First-principles data

ZrWO5 in I4mm by DFT-PBEsol → calculated band gap 1.35 eV
AsCdK in P4/nmm by DFT-r2SCAN → calculated band gap 0.68 eV
Ge₂PbS₅Si in Cm, in the PbGe₂SiSe₅ lattice by PBE0@PBE → calculated band gap 2.40 eV
ZrTiO4 in Cmmm by optB88-vdW → calculated band gap 2.09 eV [measured: ZrTiO4 (alloy, Pbcn): band gap = 3.65 eV (diffuse reflectance at room temperature)]
I₃PbTl in Pm-3m, under 4 GPa by PW91 → calculated band gap 0.59 eV [measured: I3PbTl (perovskite-like) at ambient pressure: band gap = 2.3 eV]
orthorhombic BaF2 in Pnma by PW91 → calculated band gap 7.18 eV [measured: BaF2 (Fm-3m): band gap = 10.5 eV]
O₃Sb₂ in P-3m1 by GW (G0W0@PBE) → calculated band gap 0.51 eV [measured: O3Sb2 (senarmontite, Fd-3m): band gap = 4.2 eV]
half-Heusler GePtZr, in the TiPtGe lattice by GW (G0W0@PBE) → calculated band gap 1.67 eV
fluorite-type NiSi₂, uniaxial [001] strain of -1% by DFT-PBEsol → calculated band gap 0.00 eV
As₃Ga₄In₄P₅ in P1 by HSE06@PBE → calculated band gap 0.97 eV
Al₂As₂GaP in P3m1 by DFT-PBEsol → calculated band gap 1.22 eV
InGaN2 in P3m1 by DFT-r2SCAN → calculated band gap 0.54 eV [measured: In0.5Ga0.5N (alloy, wurtzite, P63mc): band gap = 1.75 eV (film, 295 K, optical absorption)]